Calculated properties

formula	space group	system	theory	result	measured
tetragonal SeO2	P4_2/mbc, tetragonal	-	GAM	lowest photon energy hν with α ≥ 10 μm⁻¹ 4.075 eV; reflectivity R(λ = 589 nm) 14.53 %; RI at 589 nm 2.232; imaginary part of the refractive index at 589 nm 0.000; RI at 193 nm 1.851; imaginary part of the refractive index at 193 nm 1.516	refractive index 1.76 (at 589 nm)
tetragonal LaFeO3	P4mm, tetragonal	-	HSE06	lowest photon energy hν with α ≥ 10 μm⁻¹ 3.838 eV; reflectivity R(λ = 589 nm) 16.11 %; RI at 589 nm 2.341; imaginary part of the refractive index at 589 nm 0.000; RI at 193 nm 2.304; imaginary part of the refractive index at 193 nm 1.851	-
In4GaB2P7	Imm2	-	mTASK	lowest photon energy hν with α ≥ 10 μm⁻¹ 2.941 eV; reflectivity R(λ = 589 nm) 28.13 %; RI at 589 nm 3.256; imaginary part of the refractive index at 589 nm 0.088; RI at 193 nm 2.263; imaginary part of the refractive index at 193 nm 2.788	-
orthorhombic Ca3SnF2	Cmcm, orthorhombic	at 1 GPa	evGW0@r²SCAN	lowest photon energy hν with α ≥ 10 μm⁻¹ 2.374 eV; reflectivity R(λ = 589 nm) 33.61 %; RI at 589 nm 3.759; imaginary part of the refractive index at 589 nm 0.015; RI at 193 nm 1.072; imaginary part of the refractive index at 193 nm 1.418	-
chalcopyrite ZnSnP2	I-42d	+2% biaxial strain in the (001) plane	r2SCAN	lowest photon energy hν with α ≥ 10 μm⁻¹ 2.120 eV; reflectivity R(λ = 589 nm) 37.49 %; RI at 589 nm 4.110; imaginary part of the refractive index at 589 nm 0.437; RI at 193 nm 1.506; imaginary part of the refractive index at 193 nm 2.552	-
monoclinic Cs2PbZn2S4	C2/m, monoclinic	+1.6% biaxial strain in (001), no Poisson relaxation	r2SCAN	lowest photon energy hν with α ≥ 10 μm⁻¹ 3.294 eV; reflectivity R(λ = 589 nm) 18.91 %; RI at 589 nm 2.539; imaginary part of the refractive index at 589 nm 0.001; RI at 193 nm 1.760; imaginary part of the refractive index at 193 nm 1.176	-
monoclinic Ca3CdZn2N2As2	Pm, monoclinic	-	r2SCAN	lowest photon energy hν with α ≥ 10 μm⁻¹ 2.012 eV; reflectivity R(λ = 589 nm) 32.60 %; RI at 589 nm 3.582; imaginary part of the refractive index at 589 nm 0.512; RI at 193 nm 1.465; imaginary part of the refractive index at 193 nm 1.838	-
trigonal YGeTaO6	P312, trigonal	biaxially strained by -3% in the (0001) plane	r2SCAN	lowest photon energy hν with α ≥ 10 μm⁻¹ 4.984 eV; reflectivity R(λ = 589 nm) 12.35 %; RI at 589 nm 2.084; imaginary part of the refractive index at 589 nm 0.000; RI at 193 nm 2.094; imaginary part of the refractive index at 193 nm 0.806	-
monoclinic Mg8SnSi3O16	Pm, monoclinic	-	PBEsol	lowest photon energy hν with α ≥ 10 μm⁻¹ 4.116 eV; reflectivity R(λ = 589 nm) 8.556 %; RI at 589 nm 1.827; imaginary part of the refractive index at 589 nm 0.000; RI at 193 nm 2.071; imaginary part of the refractive index at 193 nm 0.189	-
tetragonal Cs2TlCl5	I4mm, tetragonal	-	TM	lowest photon energy hν with α ≥ 10 μm⁻¹ 3.028 eV; reflectivity R(λ = 589 nm) 10.46 %; RI at 589 nm 1.956; imaginary part of the refractive index at 589 nm 0.000; RI at 193 nm 2.093; imaginary part of the refractive index at 193 nm 0.159	-
orthorhombic SrTaNO2	Pmc2_1, orthorhombic	-2% uniaxial strain parallel to [010]	HSE06	lowest photon energy hν with α ≥ 10 μm⁻¹ 3.868 eV; reflectivity R(λ = 589 nm) 16.98 %; RI at 589 nm 2.402; imaginary part of the refractive index at 589 nm 0.000; RI at 193 nm 2.280; imaginary part of the refractive index at 193 nm 0.919	-
rhombohedral Mg4ZnS5	R-3m, rhombohedral	at the lattice parameters of Mg4ZnSe5	HSE06	lowest photon energy hν with α ≥ 10 μm⁻¹ 3.994 eV; reflectivity R(λ = 589 nm) 17.40 %; RI at 589 nm 2.431; imaginary part of the refractive index at 589 nm 0.000; RI at 193 nm 3.114; imaginary part of the refractive index at 193 nm 2.030	-
monoclinic SnCd3S4	Pm, monoclinic	-	r2SCAN	lowest photon energy hν with α ≥ 10 μm⁻¹ 2.322 eV; reflectivity R(λ = 589 nm) 25.31 %; RI at 589 nm 3.001; imaginary part of the refractive index at 589 nm 0.257; RI at 193 nm 2.137; imaginary part of the refractive index at 193 nm 1.642	-
LaScOS2	P4/nmm	on the lattice of LaScOSe2	TASK	lowest photon energy hν with α ≥ 10 μm⁻¹ 3.244 eV; reflectivity R(λ = 589 nm) 17.63 %; RI at 589 nm 2.447; imaginary part of the refractive index at 589 nm 0.010; RI at 193 nm 1.800; imaginary part of the refractive index at 193 nm 0.857	-
orthorhombic LuTiNO2	Imma, orthorhombic	-	TASK	lowest photon energy hν with α ≥ 10 μm⁻¹ 2.188 eV; reflectivity R(λ = 589 nm) 27.38 %; RI at 589 nm 3.152; imaginary part of the refractive index at 589 nm 0.349; RI at 193 nm 2.305; imaginary part of the refractive index at 193 nm 1.043	-
PSeCl	P21/m	on the lattice of AsSeCl	HSE06+D3(BJ)	lowest photon energy hν with α ≥ 10 μm⁻¹ 2.677 eV; reflectivity R(λ = 589 nm) 28.66 %; RI at 589 nm 3.298; imaginary part of the refractive index at 589 nm 0.143; RI at 193 nm 1.463; imaginary part of the refractive index at 193 nm 1.969	-
monoclinic Zn4SnGeO8	C2/m, monoclinic	-	PBEsol	lowest photon energy hν with α ≥ 10 μm⁻¹ 3.311 eV; reflectivity R(λ = 589 nm) 15.99 %; RI at 589 nm 2.326; imaginary part of the refractive index at 589 nm 0.112; RI at 193 nm 2.333; imaginary part of the refractive index at 193 nm 0.719	-
hexagonal HfS2	P-6m2, hexagonal	-	HSE06+D3(BJ)	lowest photon energy hν with α ≥ 10 μm⁻¹ 2.090 eV; reflectivity R(λ = 589 nm) 26.64 %; RI at 193 nm 2.833; imaginary part of the refractive index at 193 nm 1.796	HfS2 (P-3m1): refractive index 2.49
kesterite Cu2ZnGeS4	-	-	PBEsol	lowest photon energy hν with α ≥ 10 μm⁻¹ 1.482 eV; reflectivity R(λ = 589 nm) 26.58 %; RI at 589 nm 2.785; imaginary part of the refractive index at 589 nm 0.921; RI at 193 nm 2.438; imaginary part of the refractive index at 193 nm 2.156	refractive index 2.65 (at 886 nm, variable-angle spectroscopic ellipsometry)
monoclinic Mg3Nb2O8	C2/m, monoclinic	-3% strain along the [100] axis, no transverse cell relaxation	r2SCAN	lowest photon energy hν with α ≥ 10 μm⁻¹ 5.277 eV; reflectivity R(λ = 589 nm) 11.55 %; RI at 589 nm 2.030; imaginary part of the refractive index at 589 nm 0.000; RI at 193 nm 2.345; imaginary part of the refractive index at 193 nm 1.054	-
trigonal Al6NP4As	P3m1, trigonal	at 8 GPa	HSE06	lowest photon energy hν with α ≥ 10 μm⁻¹ 4.298 eV; reflectivity R(λ = 589 nm) 22.45 %; RI at 589 nm 2.800; imaginary part of the refractive index at 589 nm 0.031; RI at 193 nm 2.693; imaginary part of the refractive index at 193 nm 3.186	-
cubic MgTe	F-43m, cubic	-4.5% strain along the [111] axis, no transverse cell relaxation	LDA	lowest photon energy hν with α ≥ 10 μm⁻¹ 3.549 eV; reflectivity R(λ = 589 nm) 21.86 %; RI at 589 nm 2.756; imaginary part of the refractive index at 589 nm 0.000; RI at 193 nm 1.538; imaginary part of the refractive index at 193 nm 2.577	-
B2 SrTe	-	at 3 GPa	HSE06	lowest photon energy hν with α ≥ 10 μm⁻¹ 2.484 eV; reflectivity R(λ = 589 nm) 25.21 %; RI at 589 nm 3.017; imaginary part of the refractive index at 589 nm 0.037; RI at 193 nm 1.646; imaginary part of the refractive index at 193 nm 2.193	SrTe (Fm-3m) at ambient pressure: refractive index 2.408 (at 589 nm)
rhombohedral Sb2S3	R-3c, rhombohedral	-	TM	lowest photon energy hν with α ≥ 10 μm⁻¹ 2.021 eV; reflectivity R(λ = 589 nm) 36.01 %; RI at 589 nm 3.920; imaginary part of the refractive index at 589 nm 0.544; RI at 193 nm 1.626; imaginary part of the refractive index at 193 nm 1.594	Sb2S3 (Pnma): refractive index 3.308 (at 1550 nm, crystalline state, ellipsometry)
trigonal SiS2	P-3m1, trigonal	at the lattice parameters of SiSe2	r²SCAN+D3(BJ)	lowest photon energy hν with α ≥ 10 μm⁻¹ 3.666 eV; reflectivity R(λ = 589 nm) 22.51 %; RI at 589 nm 2.806; imaginary part of the refractive index at 589 nm 0.004; RI at 193 nm 2.597; imaginary part of the refractive index at 193 nm 2.167	-
Cs2AlGaC4O12	P-1	-	r2SCAN	lowest photon energy hν with α ≥ 10 μm⁻¹ 5.890 eV; reflectivity R(λ = 589 nm) 6.408 %; RI at 589 nm 1.678; imaginary part of the refractive index at 589 nm 0.000; RI at 193 nm 1.996; imaginary part of the refractive index at 193 nm 0.282	-
fergusonite LuNbO4	C2/c	+4.5% biaxial strain in the (001) plane, other dimensions held	PBEsol	lowest photon energy hν with α ≥ 10 μm⁻¹ 4.196 eV; reflectivity R(λ = 589 nm) 15.91 %; RI at 589 nm 2.327; imaginary part of the refractive index at 589 nm 0.000; RI at 193 nm 2.569; imaginary part of the refractive index at 193 nm 0.929	-
tetragonal Sr2Y2O5	P4/mmm, tetragonal	-	HSE06	lowest photon energy hν with α ≥ 10 μm⁻¹ 5.433 eV; reflectivity R(λ = 589 nm) 9.924 %; RI at 589 nm 1.920; imaginary part of the refractive index at 589 nm 0.000; RI at 193 nm 2.546; imaginary part of the refractive index at 193 nm 0.676	-
monoclinic C4Se6	P2_1/c, monoclinic	-	r²SCAN+D3(BJ)	lowest photon energy hν with α ≥ 10 μm⁻¹ 1.747 eV; reflectivity R(λ = 589 nm) 30.69 %; RI at 589 nm 3.135; imaginary part of the refractive index at 589 nm 0.996; RI at 193 nm 1.953; imaginary part of the refractive index at 193 nm 0.859	-
β-PbO	Pbcm	+2% uniaxial strain along [010], other dimensions held	rev-vdW-DF2	lowest photon energy hν with α ≥ 10 μm⁻¹ 2.581 eV; reflectivity R(λ = 589 nm) 26.85 %; RI at 589 nm 3.151; imaginary part of the refractive index at 589 nm 0.012; RI at 193 nm 1.694; imaginary part of the refractive index at 193 nm 1.662	unstrained PbO (massicot, Pbcm): refractive index 2.61 (at 589 nm)
monoclinic BaZrPbO5	C2/c, monoclinic	-	PBEsol	lowest photon energy hν with α ≥ 10 μm⁻¹ 2.175 eV; reflectivity R(λ = 589 nm) 23.25 %; RI at 589 nm 2.804; imaginary part of the refractive index at 589 nm 0.377; RI at 193 nm 1.806; imaginary part of the refractive index at 193 nm 0.916	-
tetragonal NaGaTe2	P-4m2, tetragonal	biaxially strained by +0.5% in the (001) plane	HSE06	lowest photon energy hν with α ≥ 10 μm⁻¹ 3.009 eV; reflectivity R(λ = 589 nm) 20.52 %; RI at 589 nm 2.641; imaginary part of the refractive index at 589 nm 0.186; RI at 193 nm 2.106; imaginary part of the refractive index at 193 nm 1.938	-